formula & space group & functional & computed bandgap energy [eV] & lab value \\
\hline
trigonal RbLiMg$_{2}$I$_{6}$ & P$\bar{3}$1m & HSE06 & 4.6 & - \\
tetragonal Ag$_{16}$FeAl$_{7}$B$_{8}$O$_{32}$ & I$\bar{4}$ & r2SCAN & 1.0 & - \\
tetragonal BaAl$_{5}$Si$_{2}$ & P4/mmm & PBEsol & 0.0 & - \\
tetragonal Rb$_{2}$CaO$_{2}$ & I$\bar{4}$2d & HSE06 & 3.7 & - \\
orthorhombic SrCu$_{2}$GeSe$_{4}$ & Ama2 & HSE06 & 1.7 & - \\
Li2H3IO6 & P63 & HSE06 & 4.6 & - \\
AcOsGe3 & Pm-3n & r2SCAN & 0.0 & - \\
hexagonal RbNbMo$_{2}$Se$_{6}$ & P$\bar{6}$2m & r2SCAN+rVV10 & 1.2 & - \\
cubic ScNiAs & F$\bar{4}$3m & r2SCANh & 0.9 & - \\
triclinic barium pyroarsenate & P$\bar{1}$ & HSE06 & 5.6 & - \\
KNaLiTlF6 & P21 & HSE06 & 5.5 & - \\
monoclinic ScAl$_{7}$O$_{12}$ & Pc & r2SCAN & 5.5 & - \\
Zn3TeSe2 & Cc & HSE06 & 2.3 & - \\
tetragonal MgZnBe$_{2}$Te$_{4}$ & I$\bar{4}$ & HSE06 & 2.9 & - \\
MgZr4Pt4Au2Pb4Sn & I-4 & r2SCAN+rVV10 & 0.2 & - \\
orthorhombic TiO(SeO$_{3}$) & Pnma & r2SCAN+D4 & 2.5 & - \\
Cs4TlPb2BiF12 & P-1 & PBE0 & 4.6 & - \\
monoclinic NaBi$_{3}$O$_{8}$ & C2/m & r2SCAN+rVV10 & 0.2 & - \\
orthorhombic SrCuScS$_{3}$ & Cmcm & DD-r2SCANH with spin-orbit coupling & 2.1 & band gap = 2.24 eV (powder, diffuse reflectance) \\
monoclinic MgSc$_{8}$(SH)$_{6}$Se$_{2}$S$_{8}$ & C2 & HSE06 & 2.8 & - \\
stannite Cu$_{2}$ZnGeTe$_{4}$ & - & HSE06 & 0.4 & - \\
KNaCdTe2 & Cmc21 & HSE06 & 2.1 & - \\
trigonal HgSi$_{7}$(P$_{2}$O$_{7}$)$_{8}$ & P$\bar{3}$ & r2SCAN & 0.9 & - \\
triclinic ZnGa$_{2}$AlGeN$_{5}$ & P1 & r2SCANh & 2.9 & - \\